beta-Li3PO4 (Pmn21)
functional: r2SCAN
ΔH$_f$: -2.59 eV atom⁻¹
lab value: formation enthalpy = -2096 kJ/mol, or -2.715 eV/atom (powder, 298.15 K, evaluated thermochemical data)

Ge$_7$Nb$_{10}$ (P$\bar{3}$1m), (2$\bar{1}$$\bar{1}$2) face
functional: r2SCAN
specific surface energy: 1.83 J/m²

Y4Rh7As6 (Im-3m), (110) surface
functional: r2SCAN
specific surface energy: 1.47 J/m²

Ta5N6 (P63/mcm)
functional: PBEsol
modulus of rigidity: 186 GPa
Young's modulus: 465 GPa

C$_3$Cr$_2$V$_2$ (Cmcm), (130) face, non-spin-polarized
functional: r2SCAN
specific surface energy: 1.96 J/m²

Mg$_8$NiO$_{32}$Sc$_{15}$ (C2/m)
functional: PBE0
computed energy band gap: 3.29 eV

C$_4$OsSc$_3$ (Immm)
functional: r2SCAN+rVV10
net magnetization: 0.00 μB per atom

GeIn$_2$MgN$_4$ (I$\bar{4}$2m)
functional: HSE06
computed energy band gap: 1.94 eV

NiPdSi2 (Pmc21), (110) surface
functional: r2SCAN
DFT-r2SCAN adsorption energy of atomic hydrogen: -0.68 eV
DFT-r2SCAN adsorption energy of atomic sulfur: -1.434 eV
hydrogen adsorption energy minus sulfur adsorption energy with the r2SCAN meta-GGA functional: 0.76 eV

BaSn$_2$ (P$\bar{3}$m1), (10$\bar{1}$1) face
functional: r2SCAN+rVV10
specific surface energy: 0.67 J/m²

InGa3O6 (P-1), interstitial O
functional: the study of a defect (r2SCAN, against HSE06's band edges)
ΔH$_f$ of the defect at E$_F$ = E$_{VBM}$ + E$_g$/2 in its most favorable growth limit: 3.28 eV
formation energy of the interstitial with the Fermi level at midgap, referenced to the pure element: 2.18 eV

Cu$_2$GeHgS$_3$Te (Cm), (110) face
functional: HSE06, as a correction to r2SCAN+rVV10
remark: from the mean of two faces 0.7 eV apart; about 0.4 eV more on a face of like energy; a learned potential puts a cut that couldn't be used 0.08 J/m² lower
ionisation potential at the HSE06 level: 5.24 eV
EA (HSE06, most stable surface): 4.36 eV

fcc La (Fm$\bar{3}$m), (100) face
functional: r2SCAN
specific surface energy: 0.72 J/m²

Al$_2$Cu$_2$S$_3$Te (C2), interstitial Cd
functional: r2SCAN, against HSE06's band edges
donor CTL below the CB minimum: 1.15 eV
deepest defect level measured from the nearest band edge: 1.15 eV

CsBSe3 (P21/c)
functional: r2SCAN
computed smallest direct band-gap energy E$_g$,dir: 2.12 eV

I$_3$NNd$_2$ (C2/m), (10$\bar{1}$) face
functional: r2SCAN+rVV10
specific surface energy: 0.17 J/m²

Sb(N3)3 (R-3), (01-12) surface
functional: r2SCAN+rVV10
specific surface energy: 0.21 J/m²

Zr4Zn2S (Fd-3m)
functional: r2SCAN
mean atomic volume: 19.6 Å³/atom

Cu$_3$Gd$_3$Sb$_4$ (I$\bar{4}$3d)
functional: r2SCAN
energy gain ΔE of the spin-spiral (SS) state vs. the lowest collinear state: 0.5 meV per magnetic atom

C40 VSi2 (P6422)
functional: r2SCAN
remark: the magnetic order is undecided
net magnetization: 0.06 μB per atom

P4O7 (P21/c), (10-1) surface
functional: r2SCAN+rVV10
specific surface energy: 0.16 J/m²

CdHg$_2$Se$_3$ (Cc), (22$\bar{1}$) face
functional: r2SCAN+rVV10
specific surface energy: 0.41 J/m²

AlCdSbTe (R3m)
functional: HSE06+D3
computed smallest direct band-gap energy E$_g$,dir: 2.01 eV
crystal density: 5.30 g/cm^3
decomposition energy (negative if stable): 17 meV/atom

Nb$_3$Te$_2$ (I4/mmm)
functional: rev-vdW-DF2
crystal density: 7.91 g/cm^3
decomposition energy (negative if stable): -9 meV/atom
DOS at the Fermi level: 0.53 per eV per atom